Compound & Symmetry & Case & experiment & Method & Remark & Atomic volume [Å3/atom] \\
\hline
VPbS2 & P6_3/mmc & - & - & DFT (r2SCAN) & - & 20 \\
ordered InGa0.5Al0.5Se3 & P-6m2 & - & - & DFT (r2SCAN) & - & 25 \\
TaO2F (tantalum dioxyfluoride) & P4_2/mmc & ε_biax = -2.4% in the (100) plane & - & DFT (PBEsol) & - & 14 \\
GaVCGe & P3m1 & - & - & DFT (PBE) & - & 16 \\
ordered Ge0.25Si0.75O2 & R3m & - & - & DFT (LDA) & - & 18 \\
sudburyite (PdSb) & P63/mmc & - & volume 20.10 Å³/atom (diffraction) & DFT (r2SCAN) & - & 21 \\
MoAl2 & P4/mmm & ε_biax = -1.5% in the (001) plane & - & DFT (PBE) & - & 19 \\
rock-salt sodium chloride & - & uniaxially strained by +2% along [001] & unstrained NaCl (Fm-3m): volume 21.99 Å³/atom (293 K, diffraction) & MS2 & - & 22 \\
In2AlN3 & P-3m1 & uniaxially strained by +2.4% along [11-20] & - & MACE-MPA-0 (machine-learned potential) & - & 12 \\
InB7N8 & Pmm2 & - & - & PBE+D3(BJ) & - & 10 \\
1T-PtSe2 & P-3m1 & - & volume 20.18 Å³/atom (diffraction) & r²SCAN+rVV10 & doubtful: it relaxed to a cell whose proportions differ from the given one's by over 8% & 21 \\
ScTaO4 (scandium tantalate) & P-4m2 & - & - & DFT (PBE) & - & 11 \\